Computed values

formula	space group	case	theory	remark	calculated E_gap [eV]	observed
monoclinic InAuNI	No. 5	-	hybrid DFT (HSE06)	-	0.9	-
(0001)-oriented alpha-quartz SiO₂ surface	-	film thickness 9.2 Å	HSE06@PBE	-	5.5	bulk SiO2 (quartz, P3121): band gap 9.0 eV (approximate)
(112̄0)-oriented rhombohedral RbO₃Cl surface	No. 160	film thickness 6.1 Å	HSE06@PBE	-	6.7	-
(101̄0)-oriented hexagonal Co₂Pd surface	No. 194	film thickness 14.5 Å	DFT (PBE)	-	0.0	-
rock-salt CsCl	Fm-3m	(110) surface, 22.5 Å film	DFT (PBE)	-	4.2	bulk CsCl (Pm-3m): band gap 8.3 eV
monoclinic AgP₂VSe₆	No. 5	2D slab, layer count 2	HSE03	doubtful: the cells may differ in a second way, such as a distortion that only some of them made, so their differences needn't come from the stated change	1.4	-
orthorhombic IrTaSi₂	No. 31	-	DFT-LDA	-	0.0	-
tetragonal Ti₂ZrHfO₈	No. 82	-	DFT (PBEsol)	-	3.2	-
TiO₂	-	(110) slab, thickness ≈ 12 Å, Se substituted for the outermost O	HSEsol	-	0.0	-
trigonal ZrAsBr	No. 156	2D slab, 1 ML	optB88-vdW	-	1.8	-
rhombohedral InSe	No. 160	2D slab, 1 ML	optB88-vdW	-	1.4	InSe (rhombohedral gamma, R3m): band gap 1.34 eV (few layers, 12 nm, photoluminescence)
(001)-oriented monoclinic IrTiSi₂ surface	No. 11	film thickness 18.1 Å	r2SCAN+rVV10	-	0.0	-